First-principles data

formula	space group	case	functional	V/N [Å³/atom]	experiment
antiperovskite CInSc3	Pm-3m, No. 221	-	r2SCAN	19	-
NaN3 (sodium azide)	R-3m, No. 166	+3% uniaxial strain along [0001]	r2SCAN	14	-
Mg2Si	Fm-3m	-	SCAN	21	volume = 21.34 Å³/atom (diffraction)
cubic rubidium zinc fluoride	-	-	PBEsol	14	RbZnF3 (P63/mmc): volume = 14.50 Å³/atom (diffraction)
CHfNTi	P3m1, No. 156	-	WC	11	-
AlBaHSi	Cm, No. 8	-	LDA	20	-
CaMgO2	R-3m, No. 166	-	LDA	11	-
AlBN2	R-3m, No. 166	-	LDA	7	-
LaZn	Pm-3m, No. 221	-	PBE	27	volume = 26.37 Å³/atom (diffraction)
CaSe (calcium selenide)	P63/mmc, No. 194	-	PET-MAD-S 1.6 (machine-learned potential)	32	-
face-centered cubic iridium	-	-	SevenNet-l3i5 (machine-learned potential)	15	volume = 14.15 Å³/atom (diffraction)
B1 magnesium selenide	-	-	PET-MAD-S 1.6 (machine-learned potential)	21	-
zinc-blende boron phosphide	F-43m, No. 216	-1.2% uniaxial strain along [111]	PET-OMat-S (machine-learned potential)	12	unstrained BP (F-43m): volume = 11.77 Å³/atom (diffraction)
BaSb2O6 (barium antimonate)	P-31m, No. 162	-	PET-OMat-S (machine-learned potential)	16	volume = 15.59 Å³/atom (294 K, diffraction)
AlAuSc	P63mc, No. 186	-	r2SCAN	18	-
2H-silicon	-	-1.5% biaxial strain in the (10-10) plane	r2SCAN	20	unstrained Si (Fd-3m): volume = 20.02 Å³/atom (diffraction)
zircon-type hafnium silicate	-	-	r2SCAN	11	volume = 10.73 Å³/atom (diffraction)
N2TiZr	P-6m2, No. 187	-	PBEsol	11	-
Be (beryllium)	P63/mmc, No. 194	-	PBE	8	volume = 8.11 Å³/atom (diffraction)
Ir2Sb	Fm-3m	-	PBEsol	18	-
α-titanium	P63/mmc, No. 194	-	r2SCAN	17	volume = 17.66 Å³/atom (diffraction)
CHf2N	R-3m, No. 166	-	r2SCAN	12	-
Ir3Pd	Pm-3m	-	PBE	15	-
AgSn3	I4/mmm	-	r2SCAN	25	-
rock-salt ZrN	Fm-3m	-	PBE	12	volume = 11.99 Å³/atom (diffraction)
KNa	Pm-3m, No. 221	-	PBEsol	52	-
potassium nitrate-III	-	at 8 GPa	PET-MAD-S 1.6+D3(BJ) (machine-learned potential)	12	KNO3 (R3m) at ambient pressure: volume = 15.53 Å³/atom (298 K, diffraction)
L12 In3Y	-	at 8 GPa	r2SCAN	22	In3Y (Pm-3m) at ambient pressure: volume = 24.33 Å³/atom (diffraction)
HfNiSi	F-43m	-	LDA	15	-
Nb2CAs MAX phase	P63/mmc	-	r2SCAN	14	-
Au	Fm-3m	-	PBE	18	volume = 16.88 Å³/atom (293 K, diffraction)
zinc-blende GaAs	F-43m	-	r2SCAN	23	volume = 22.59 Å³/atom (diffraction)